When tetragonal WMoO6 [P4mm] is calculated with DFT (r2SCAN), the atomic volume is 14.1 Å³ per atom. When monoclinic indium [C2/m] is calculated with SevenNet-l3i5 (machine-learned potential) (remark: doubtful: it relaxed to a cell whose proportions differ from the given one's by over 8%), the atomic volume is 27.9 Å³ per atom. Experiment gives In (I4/mmm) a volume of 25.49 Å³/atom (diffraction). When trigonal Ga3P2As [P3m1] is calculated with DFT (PBE), the shear modulus (VRH average) is 47.41 GPa, the Hill Young's modulus EH is 116.2 GPa, the elastic stiffness constant C11 is 141.0 GPa, the elastic stiffness constant C12 is 38.89 GPa and the elastic stiffness constant C13 is 30.88 GPa. When hexagonal titania [P6_222] (+2% biaxial strain in the (10-10) plane, other dimensions held) is calculated with optB88-vdW, the calculated band-gap energy is 3.17 eV. As measured, unstrained TiO2 (phase not stated) has a band gap of 3.2 eV (pure). We ran MACE-MPA-0+D3(BJ) (machine-learned potential) on trigonal Ga4Te2SeS [P3m1] (-0.8% uniaxial strain along [11-20]) and found that its total energy per atom referenced to zero strain is 0.321 meV/atom and its uniaxial normal stress (compression negative) is -0.489 GPa. We ran PET-OMat-S (machine-learned potential) on tetragonal Nd2VCrO6 [P4/mmm] and found that its atomic volume is 12.0 Å³ per atom. We ran DFT (r2SCAN) on a two-dimensional structure of CuZn2I6 (remark: doubtful) and found that its net spin moment is 0.11 μ_B/atom. We ran DFT (PBE) on a sheet of W2Mo2Se3STe4 (remark: doubtful) and found that its ionization energy is 5.52 eV. When PbHgZnTe3 [P3m1] is calculated with DFT (PBE), the mass per unit volume is 6.305 g/cm³, the nearest-neighbor distance averaged over all atoms is 2.832 angstrom, the a-axis length is 4.571 angstrom, the unit-cell edge length c is 12.46 angstrom and the average Pb-site bond length (4 nearest neighbors) is 3.164 angstrom. We ran DFT (PBE) on hexagonal zinc silicon nitride [P-6m2] and found that its softest optical mode frequency at q = 0 (negative if unstable) is -237.1 cm⁻¹. When trigonal GeSi2 [P-3m1] (-2% biaxial strain in the (0001) plane) is calculated with Tersoff (force field) (remark: without LO-TO splitting), the ω_max(Γ) is 535 cm⁻¹. When 10H-SiC [P3m1] is calculated with MEAM (force field), the atomic volume is 10.4 Å³ per atom. When it is measured, the volume is 10.34 Å³/atom (diffraction). When a sheet of WMoTe4 (-1% uniaxial strain along a shortest lattice vector) is calculated with DFT (PBE), the N(EF) is 0.215 states/eV per atom. When monoclinic gadolinia (-2.4% biaxial strain in the (001) plane) is calculated with DFT (r2SCAN), the net spin moment is 2.80 μ_B/atom. We ran DFT-LDA on LiGe3P3 [Pmc21] and found that its calculated band-gap energy is 0.63 eV. When hexagonal Co7Si4 [P-6m2] (spins alternating (11-20) planes) is calculated with DFT-LDA (remark: doubtful: the average over energy may be far from the value at the Fermi level itself, and can even change the other way), the electronic DOS in a window of about ±0.4 eV centered on the Fermi energy is 1.103 states/eV per atom. We ran DFT (PBEsol) on orthorhombic HfTa2TiSi4 [Pmmm] (at 10 GPa) and found that its largest Ta–ligand distance in the first coordination shell is 2.952 angstrom and its relative volume change is -5.419 %. When Cd2HgZnS4 [P3m1] is calculated with DFT (r2SCAN), the hole eff. mass (directional harmonic avg.) is 0.349 m₀. When trigonal TiMoS2Se2 [P3m1] is calculated with optB88-vdW (remark: doubtful: it includes the strain energy of another functional's geometry), the heat of formation is -1.01 eV per atom. When monoclinic MnFe2Ni3 [C2/m] (-1% biaxial strain in the (100) plane) is calculated with PET-OMat-S (machine-learned potential), the atomic volume is 11.3 Å³ per atom. When NiFe7 [Cmmm] (on the lattice of NiCu7) is calculated with LAK, the net spin moment is 2.53 μ_B/atom. We ran DFT (PBEsol) on L12 ZnPt3 [Pm-3m] and found that its nearest-neighbor distance averaged over all atoms is 2.740 angstrom, its a-axis length is 3.876 angstrom and its average Zn-site bond length (12 nearest neighbors) is 2.740 angstrom. As measured, it has a = 3.893 Å (AuCu3 I type (L1_2)). When monoclinic SiSn [Pm] is calculated with DFT (PBE), the heat of formation is 0.17 eV per atom. When orthorhombic GaB5N4P2 [Amm2] is calculated with PET-MAD-S 1.6+D3(BJ) (machine-learned potential), the atomic volume is 11.8 Å³ per atom. We ran PET-MAD-S 1.6 (machine-learned potential) on tetragonal InLiO [P4/mmm] (at 7.5 GPa) and found that its atomic volume is 12.2 Å³ per atom. When alpha-Sn [Fd-3m] is calculated with DFT (r2SCAN), the atomic volume is 35.4 Å³ per atom. In experiments on it, the volume is 34.19 Å³/atom (diffraction). When hexagonal Ca3SiTe [P-6m2] is calculated with WC, the heat of formation is -0.84 eV per atom. We ran DFT-LDA on tetragonal LaBiGa2O6 [P4/mmm] (at 9 GPa) and found that its calculated minimum direct energy gap is 2.874 eV. When Cu3CoF6 [P21/c] is calculated with PBE+U, the atomic volume is 12.7 Å³ per atom. When Na9Ga4 [Cmcm] is calculated with DFT-LDA (remark: doubtful: it includes the strain energy of another functional's geometry), the heat of formation is -0.01 eV per atom. When hexagonal gallium(III) nitride (-1% biaxial strain in the (0001) plane) is calculated with DFT (PBE), the a-axis length is 3.186 angstrom, the unit-cell edge length c is 5.267 angstrom, the mass per unit volume is 6.005 g/cm³, the nearest-neighbor distance averaged over all atoms is 1.955 angstrom, the minimum first-shell distance around Ga is 1.955 angstrom and the largest Ga–ligand distance in the first coordination shell is 1.972 angstrom. In the lab, unstrained GaN (hexagonal, P63mc) shows a = 3.189, c = 5.186 Å. In the lab, unstrained GaN (wurtzite, P63mc) shows a density of 6.1 g/cm³ (300 K). We ran PET-OMat-S (machine-learned potential) on hexagonal trivanadium silicide [P6_3/mmc] and found that its atomic volume is 13.2 Å³ per atom. When V3Si (Pm-3n) is measured, the volume is 13.15 Å³/atom (diffraction).